Simulation summary

| compound | symmetry | case | measured | functional | remark | result |
|---|---|---|---|---|---|---|
| CrF3 (chromium fluoride) | #167 | - | ordered moment 3 μB (for Cr, 4.2 K) | LAK | - | max. atomic spin moment ms 2.851 μ_B |
| ZrVH4 (zirconium vanadium hydride) | #166 | - | - | DFT-LDA | doubtful | max. atomic spin moment ms 0.000 μ_B |
| CrFeBr6 | R3 | sheet, 1 layer | - | DFT-LDA | not the ground state | max. atomic spin moment ms 3.732 μ_B |
| K2MgNiF6 (potassium magnesium nickel fluoride) | #123 | - | - | DFT (PBEsol) | - | max. atomic spin moment ms 1.716 μ_B; formation energy referenced to the Pm-3m phases of KNiF3 and KMgF3 -5.912 meV atom⁻¹ |
| MnO2 (manganese oxide) | - | thin (100)-oriented layer, about 9 Å thick | - | DFT (PBEsol) | not the ground state | max. atomic spin moment ms 2.739 μ_B |
| H2CrO2 | #36 | - | - | DFT (r2SCAN) | not the ground state | max. atomic spin moment ms 3.036 μ_B |
| Ge3Sn2SiN8 | #6 | neutral Ge vacancy defect (Vac_{Ge}) (site 3 of 3), 28-atom cell | - | DFT (PBEsol) | doubtful | max. atomic spin moment ms 0.650 μ_B |
| KCrS2 | R-3m | - | ordered moment 3.04 μB (for Cr, powder neutron diffraction) | DFT (PBEsol) | - | max. atomic spin moment ms 2.727 μ_B |
| MgCr2O4 (magnesium chromium oxide) | #141 | - | ordered moment 2.08 μB (for Cr, neutron diffraction) | TPSS | - | max. atomic spin moment ms 2.733 μ_B |
| FeCo | Pm-3m | - | ordered moment 3.05 μB (ordered CsCl type, for Fe, approximate) | DFT (r2SCAN) | - | max. atomic spin moment ms 2.989 μ_B |
| VInB2O6 | R-3 | - | - | LDA+U | - | max. atomic spin moment ms 1.583 μ_B |
| EuZn2PAs | #156 | (11-20) facet, 8.2 Å film | - | DFT (r2SCAN) | - | max. atomic spin moment ms 6.581 μ_B |
| ordered Zr0.5Ti0.5O2 | #13 | neutral Zr vacancy defect (Vac_{Zr}), 36-atom cell | - | DFT (PBEsol) | doubtful | max. atomic spin moment ms 0.505 μ_B |
| SiGe5N8 | I-4 | neutral Ge vacancy (site 1 of 2), 28-atom cell | - | DFT (PBEsol) | doubtful | max. atomic spin moment ms 0.258 μ_B |
| ScCrFeCoO6 | #146 | - | - | PBEsol+U | - | max. atomic spin moment ms 4.294 μ_B |
| polar orthorhombic ZrO2 | - | Zr-site Nb (Nb_{Zr}), 12.5% Nb | - | DFT (PBEsol) | doubtful | max. atomic spin moment ms 0.615 μ_B |